Calculated properties

Calculations on rhombohedral ordered In0.5Al1.5O3 (R3) with optB88-vdW yield a hole effective mass m_h* harmonically averaged over directions of 2.362 mₑ.
Calculations on an isolated sheet of TiSSe (at the lattice parameters of HfSSe) with DFT (PBEsol) (remark: doubtful: the gap is so narrow that the bands may be inverted) yield a hole effective mass m_h* harmonically averaged over directions of 0.109 mₑ.
Calculations on rhombohedral ordered Si0.5Ge0.5 (R-3m) with PW91 yield a hole effective mass m_h* harmonically averaged over directions of 0.082 mₑ.
Calculations on monoclinic Si2GeN4 (P21/m) (+2% uniaxial deformation along [010], cell otherwise fixed) with GFN1-xTB (tight binding) yield a hole effective mass m_h* harmonically averaged over directions of 2.043 mₑ, a strain energy E_s of 4.865 meV atom⁻¹ and a σ (uniaxial, tension positive) of 6.524 GPa.
Calculations on CsH2AsO4 (P21/m) with DFT (PBE) (remark: doubtful) yield a hole effective mass m_h* harmonically averaged over directions of 5.785 mₑ.
Calculations on orthorhombic ZnInAlO4 (Imma) (-4.5% uniaxial deformation along [010], cell otherwise fixed) with DFT (PBEsol) (remark: doubtful) yield a hole effective mass m_h* harmonically averaged over directions of 1.680 mₑ.
With DFT (PBEsol), we obtain for a sheet of WMoS4 (+0.75% uniaxial strain in its plane, at right angles to a shortest lattice vector) a hole effective mass m_h* harmonically averaged over directions of 0.481 mₑ, a strain energy E_s of 0.632 meV atom⁻¹ and a uniaxial stress (tension positive) of 1.034 N/m.
Calculations on monoclinic BiTaCl8 (P2) with PBE+D3(BJ) (remark: doubtful) yield a hole effective mass m_h* harmonically averaged over directions of 1.872 mₑ.
With r²SCAN+rVV10, we obtain for monoclinic Ba2SiN2Cl2 (C2/m) (remark: doubtful) a hole effective mass m_h* harmonically averaged over directions of 2.258 mₑ.
Calculations on rhombohedral CdBe3SSe3 (R3m) with WC yield a hole effective mass m_h* harmonically averaged over directions of 0.460 mₑ.
Calculations on monoclinic ordered SnPbSe0.5Te1.5 (Pm) with DFT (PBEsol) yield a hole effective mass m_h* harmonically averaged over directions of 0.204 mₑ.
Calculations on KSrCO3F (P-6m2) (+2% biaxial strain in the (0001) plane) with GLLB-SC (remark: doubtful) yield a hole effective mass m_h* harmonically averaged over directions of 3.261 mₑ.
Calculations on orthorhombic AgLi2F3 (Immm) (at a pressure of 4.5 GPa) with r²SCAN+D3(BJ) yield a hole effective mass m_h* harmonically averaged over directions of 1.376 mₑ.
Calculations on orthorhombic HfO2 (Pca21) with DFT (r2SCAN) yield a hole effective mass m_h* harmonically averaged over directions of 1.897 mₑ.
Calculations on trigonal ordered GaTe0.25Se0.25S0.5 (P3m1) with r²SCAN+D3(BJ) yield a hole effective mass m_h* harmonically averaged over directions of 0.270 mₑ.
With DFT (r2SCAN), we obtain for tetragonal BaPbTiO4 (I4mm) a hole effective mass m_h* harmonically averaged over directions of 0.792 mₑ.
With rev-vdW-DF2, we obtain for monoclinic NiPS3 (C2/m) a hole effective mass m_h* harmonically averaged over directions of 0.760 mₑ and a largest local spin magnetic moment μ_spin of 1.037 μ_B. Experiment gives it an ordered moment of 1.05 μB (for Ni, by neutron diffraction).
Calculations on rhombohedral YLu2ScO6 (R3) with DFT (r2SCAN) yield a hole effective mass m_h* harmonically averaged over directions of 1.257 mₑ.
With PW91+SOC, we obtain for an isolated sheet of LaYGeI2 (biaxial strain ε_∥ = +1.5%) a hole effective mass m_h* harmonically averaged over directions of 0.444 mₑ.
Calculations on trigonal ScCu2GaO4 (P-3m1) with WC (remark: doubtful) yield a hole effective mass m_h* harmonically averaged over directions of 1.032 mₑ.
With DFT (PBE), we obtain for rhombohedral TiSi3O8 (R3m) (shear strain of +1.12% between the [0001] and [1-100] directions) a hole effective mass m_h* harmonically averaged over directions of 1.453 mₑ.
With DFT (r2SCAN), we obtain for orthorhombic ordered Ba0.5Sr0.5ZrO3 (Amm2) (ε_[001] = +2.4%, uniaxial) a hole effective mass m_h* harmonically averaged over directions of 1.414 mₑ, a strain energy E_s of 5.264 meV atom⁻¹ and a σ (uniaxial, tension positive) of 4.758 GPa.
With DFT (PBE), we obtain for orthorhombic ordered Ba0.5Ca0.5ZrO3 (Cmcm) a hole effective mass m_h* harmonically averaged over directions of 2.365 mₑ.
Calculations on orthorhombic TlCl (Cmcm) with GLLB-SC yield a hole effective mass m_h* harmonically averaged over directions of 0.530 mₑ. Measurements on TlCl (phase not stated) find a hole mass of 0.58 m_e (longitudinal, polaron mass, 100 ellipsoid, at 5 K or lower, cyclotron resonance).
Calculations on KAlSiO4 (P31c) with DFT (LDA) yield a hole effective mass m_h* harmonically averaged over directions of 1.862 mₑ.
Calculations on an isolated sheet of PbSnS2 (biaxial strain ε_∥ = +0.75%) with GLLB-SC yield a hole effective mass m_h* harmonically averaged over directions of 0.502 mₑ.
Calculations on orthorhombic InBN2 (Pmn21) with DFT (PBEsol) yield a hole effective mass m_h* harmonically averaged over directions of 0.559 mₑ.
Calculations on Ge8SSe7 (Pm) with DFT (LDA) yield a hole effective mass m_h* harmonically averaged over directions of 0.329 mₑ.
With DFT (PBE), we obtain for orthorhombic MgSiN2 (Pna21) (-0.5% biaxial strain in the (010) plane) a hole effective mass m_h* harmonically averaged over directions of 1.422 mₑ, a strain energy E_s of 0.509 meV atom⁻¹ and a half-trace of the in-plane stress tensor (compression negative) of -1.395 GPa.
Calculations on monoclinic In2Ge2O7 (ε_[010] = -2%, uniaxial) with TPSS (remark: doubtful) yield a hole effective mass m_h* harmonically averaged over directions of 1.188 mₑ.
Calculations on monoclinic KH2PO3Te (Cm) with DFT (LDA) (remark: doubtful) yield a hole effective mass m_h* harmonically averaged over directions of 1.604 mₑ.
Calculations on rhombohedral Cs2O (R-3m) (shear strain of +4.5% between the [0001] and [1-100] directions) with DFT (PBE) (remark: doubtful) yield a hole effective mass m_h* harmonically averaged over directions of 3.429 mₑ.